TaNbWC3 (space group P3m1) (-1.5% uniaxial strain along [0001]) was studied in r2SCAN meta-GGA, where its average volume per atom equals 11 Å^3/atom.

Within DFT (PBEsol), Mn3PtN (space group R-3m, no. 166) is found to have a density of electronic states g(E) within roughly 0.4 eV on either side of the Fermi level of 1.191 states/eV per atom and a highest spin magnetic moment among all atomic sites of 2.170 μ_B.

Within DFT (PBEsol), LaB6 (space group Pm-3m, no. 221) (at 2 GPa) is found to have a density of electronic states g(E) within roughly 0.2 eV on either side of the Fermi level of 0.126 states/eV per atom.

ordered GaP0.75As0.25 (space group P-4m2, no. 115) (using the In4P3As cell parameters) was studied in r2SCAN meta-GGA (remark: without LO-TO splitting), where its maximum zone-center phonon frequency (no LO-TO splitting) equals 292 cm^-1.

Within DFT-LDA, TaC2 (space group P6/mmm) is found to have a density of electronic states g(E) within roughly 0.2 eV on either side of the Fermi level of 0.443 states/eV per atom and a mean magnitude of the group velocity on the Fermi surface of 8.169 10⁵ m/s.

Within r2SCAN+D3(BJ), tetragonal SiS2 (space group I-42d) is found to have an average volume per atom of 22 Å^3/atom. Measurements on it find a volume of 21.34 Å³/atom (diffraction).

Within GLLB-SC, Al3P2As (space group P3m1) (+0.5% uniaxial strain along [0001]) is found to have a theoretical Eg^dir of 3.522 eV.

FeCoB2 (space group Pmc21) was studied in vdW-DF-C09, where its theoretical energy gap equals 0.0 eV.

Within PET-OMAD-S (machine-learned potential), YScAl2N4 (space group P4/mmm, no. 123) (remark: without LO-TO splitting) is found to have a maximum zone-center phonon frequency (no LO-TO splitting) of 752 cm^-1.

Na3OCl (space group Pm-3m, no. 221) (using the Na3OBr cell parameters) was studied in DFT (PBE), where its effective mass of electrons equals 0.36 m₀.

Within PET-OMat-S+D3(BJ) (machine-learned potential), CuPt-ordered Ga0.5Al0.5As (ε_[0001] = +1.5%, uniaxial) is found to have an average volume per atom of 23 Å^3/atom.

Hf3Mo3C2N4 (space group P-3m1, no. 164) was studied in PET-MAD-S 1.6 (machine-learned potential), where its formation enthalpy equals -0.6 eV/atom.